DFT results

Mg3ZnS2Te2 (Pmm2, orthorhombic) by DFT-r2SCAN => mean atomic volume 26.7 A^3/atom
Sr-Ag-Al compound Sr2Ag2Al (Immm, orthorhombic) by DFT-HSE06 => mean atomic volume 27.9 A^3/atom
Pd-Ag-Sn compound Pd3Ag3Sn2 (P-6m2, hexagonal) by DFT-PBEsol => mean atomic volume 16.8 A^3/atom
Nb2Ti2CN2 (Imm2, orthorhombic) by PET-MAD-S 1.6 (machine-learned potential) => mean atomic volume 11.6 A^3/atom
Mg2Sc2MoWO8 (C2/m, monoclinic), under 15 GPa pressure by r2SCAN+D3(BJ)-ATM (remark: not the ground state) => mean atomic volume 10.7 A^3/atom
PdNiSb (F-43m) by DFT-HSE06 => mean atomic volume 16.9 A^3/atom
HfAuGa (F-43m), +1% biaxial strain in the (001) plane by TM => mean atomic volume 19.9 A^3/atom
In2GaP2As (I-4m2), -1.5% biaxial strain in the (001) plane by DFT-r2SCAN => mean atomic volume 24.3 A^3/atom
calcium mercury fluoride (CaHgF4) (P4/mmm, tetragonal) by r2SCAN+D3(BJ) => mean atomic volume 13.8 A^3/atom
Ta2CSn (R-3m, rhombohedral) by DFT-PBEsol => mean atomic volume 15.6 A^3/atom
Mg2Zn3S3Te2 (R3m, rhombohedral), under uniaxial strain of -1% in the [1-100] direction by AM05 => mean atomic volume 24.6 A^3/atom
In5N3P2 (R3m, rhombohedral) by HISS => mean atomic volume 18.7 A^3/atom
beryllium zinc lead nitride (BeZnPb2N4) (I-4, tetragonal) by DFT-r2SCAN => mean atomic volume 13.2 A^3/atom
Zn-Ga-Al compound ZnGaAl (F-43m, cubic) by DFT (LDA) => mean atomic volume 16.9 A^3/atom
GaAl2InAs2PSb (Pm, monoclinic) by BEEF-vdW => mean atomic volume 26.2 A^3/atom
cadmium manganese selenide (Cd3MnSe4) (R3m, rhombohedral) by r2SCAN+rVV10 (remark: not the ground state) => mean atomic volume 27.6 A^3/atom
Pd-In-Sn compound PdInSn (P63mc, hexagonal) by DFT-r2SCAN => mean atomic volume 22.4 A^3/atom
gold zinc aluminum telluride (AuZn2AlTe4) (I-42m, tetragonal) by rVV10 => mean atomic volume 30.7 A^3/atom
Re-Rh compound ReRh2 (Cmcm, orthorhombic), +1% equibiaxial strain in (010) by DFT-r2SCAN => mean atomic volume 14.1 A^3/atom
Ag2ZnSiO4 (I-42m) by DFT-r2SCAN => mean atomic volume 12.8 A^3/atom [experiment: Ag2ZnSiO4 (Pc): volume = 12.98 Å³/atom (diffraction)]
Cr3Si-type Mo3Si by PET-OMat-S (machine-learned potential) => mean atomic volume 14.7 A^3/atom [experiment: volume = 14.58 Å³/atom (diffraction)]
AlNi3Pt4 (I4/mmm) by DFT-HSE06 => mean atomic volume 13.6 A^3/atom
nickel platinum hydride (NiPtH6) (R-3, rhombohedral) by DFT-HSE06 => mean atomic volume 7.6 A^3/atom
tin lead silicide (Sn2PbSi) (P-6m2, hexagonal), under uniaxial strain of -1% in the [0001] direction by r2SCAN+SOC => mean atomic volume 32.2 A^3/atom
yttrium tungsten nitride (YWN3) (Pm, monoclinic), +2.4% equibiaxial strain in (001) by PET-OMat-S (machine-learned potential) => mean atomic volume 16.0 A^3/atom
In7N2P4As (R3m) by PET-MAD-S 1.6 (machine-learned potential) => mean atomic volume 22.9 A^3/atom
akimotoite (MgSiO3), under uniaxial strain of +1.5% in the [0001] direction by SOGGA => mean atomic volume 8.9 A^3/atom [experiment: unstrained MgSiO3 (R-3): volume = 8.75 Å³/atom (diffraction)]
scandium titanium oxide (Sc2Ti2O7) (C2/m, monoclinic) by DFT-PBEsol => mean atomic volume 12.9 A^3/atom
BaSbBiO6 (P312, trigonal) by PET-MAD-S 1.6+D3(BJ) (machine-learned potential) => mean atomic volume 16.5 A^3/atom
barium magnesium germanide (BaMg4Ge3) (P4/mmm, tetragonal) by DFT-r2SCAN => mean atomic volume 23.3 A^3/atom
In4AlPAs4 (Imm2, orthorhombic), under uniaxial strain of +1% in the [100] direction by HSEsol => mean atomic volume 26.1 A^3/atom
SiH3Br (Cmc21, orthorhombic), under 3 GPa pressure by rVV10 => mean atomic volume 14.1 A^3/atom